Simulation summary

LC-ωPBE predicts that GaLiC (F-43m) has a calculated direct band gap of 7.892 eV.
HSE06 gives Bi2AgBa2Li (P-6m2) a calculated direct band gap of 0.359 eV.
M08-SO gives Al2BP2As (I-4m2) (+2% uniaxial strain along [100]) a calculated direct band gap of 3.719 eV.
HSE06 gives KBC (P-6m2) a calculated direct band gap of 1.603 eV.
evGW@r²SCAN predicts that ZnH4O2Br2 (C2/m) has a calculated direct band gap of 6.897 eV.
optB86b-vdW predicts that GaInAg2Se4 (I-4) (using the Ag2InGaS4 cell parameters) has a calculated direct band gap of 0.395 eV. In the lab, unstrained AgGa0.5In0.5Se2 (alloy, I-42d) shows a band gap of 1.4 eV (optical transmission edge).
HSE06 predicts that Al5P3Sb2 (R3m) has a calculated direct band gap of 1.161 eV.
r²SCAN+rVV10+SOC predicts that PbO (P6_3mc) has a calculated direct band gap of 2.196 eV. Measurements on PbO (P4/nmm) find a smallest direct gap of 2.84 eV (300 K, optical absorption).
HSE06 predicts that Al2In3P4As (Imm2) has a calculated direct band gap of 1.949 eV.
HSE12 predicts that Lu2Se3 (R-3c) has a calculated direct band gap of 3.541 eV.
HSE06 predicts that Nb2Cu4TlKS8 (Pm) (+2% biaxial (100) strain at constant perpendicular cell length) has a calculated direct band gap of 2.520 eV.
HISS predicts that W2OF8 (C2/m) (+2.4% (001) biaxial strain) has a calculated direct band gap of 1.747 eV.